Simulation summary

formula & space group & case & expt. & theory & mean atomic volume [Å³ per atom] \\
\hline
La2SeH4 & R-3m & - & - & MACE-MPA-0 (machine-learned potential) & 15.5 \\
ThSi2-type yttrium disilicide & - & (110)-plane biaxial strain: +0.5% & unstrained YSi2 (P6/mmm): volume = 17.71 Å³/atom (diffraction) & hybrid DFT (HSE06) & 19.2 \\
H8N2ClF & F-43m & at 7.5 GPa & - & WC & 6.5 \\
Pd3Te8 & R-3 & +1.6% uniaxial strain along [0001] & - & DFT (r2SCAN) & 25.7 \\
BaLuAgS3 & Cmcm & -1% biaxial strain in the (001) plane & - & DFT-PBEsol & 22.4 \\
Ti2Pd3NiGe3 & Amm2 & (001)-plane biaxial strain: -1.5% & - & DFT-PBEsol & 14.6 \\
CsTaF3 & P63/mmc & - & - & DFT (r2SCAN) & 18.7 \\
L12 Ni3Fe & Pm-3m & - & volume = 11.14 Å³/atom (diffraction) & DFT (r2SCAN) & 10.8 \\
Rb2SrCdP2 & P-4m2 & - & - & DFT (r2SCAN) & 31.6 \\
K2Au2SeS5 & C2 & - & - & DFT (r2SCAN) & 27.4 \\
Sc3BiN2 & P63/mmc & - & - & DFT (r2SCAN) & 15.5 \\
Cu2GaAlSe4 & Ama2 & - & - & DFT (r2SCAN) & 21.8 \\
Pb2SrCaS4 & P2/m & - & - & PET-MAD-S 1.6 (machine-learned potential) & 26.2 \\
TiMnFePt & Pmmm & +2.4% uniaxial strain along [001] & - & DFT-PBEsol & 13.4 \\
Ti3Pd5 & P4/mmm & - & - & SOGGA & 14.9 \\
tetragonal strontium hafnate & - & +1.5% axial strain in the [110] direction & - & DFT (r2SCAN) & 13.7 \\